We ran r2SCAN meta-GGA on cubic LiPd2Sn intermetallic (#225) and found that its lattice constant a is 6.297 Å, its density is 9.006 g/cm³, its mean distance to the nearest neighbour is 2.727 Å and its shortest distance between two atoms is 2.727 Å. As measured, it has a = 6.264 Å (diffraction).
When YAl2InN4 (Cmmm) is calculated with revTPSS, the theoretical band gap is 0.92 eV.
When omega-phase titanium is calculated with DFT (PBE), the lattice constant a is 4.580 Å, the lattice constant c is 2.831 Å, the density is 4.635 g/cm³, the mean distance to the nearest neighbour is 2.707 Å and the shortest distance between two atoms is 2.645 Å. In experiments on Ti (P6/mmm), a = 4.625, c = 2.813 Å (ω). In experiments on Ti (P63/mmc), the density is 4.5 g/cm³ (wire).
When the point defect Hg_{In} in tetragonal indium gallium aluminum nitride InGa3Al2N6 (#115) (1 of 4 replaced) is calculated with DFT (PBE), the lattice constant a is 3.226 Å, the lattice constant c is 13.90 Å, the mean distance from the doped site to its 4 nearest neighbours is 2.253 Å and the change in volume per atom is 0.328 %.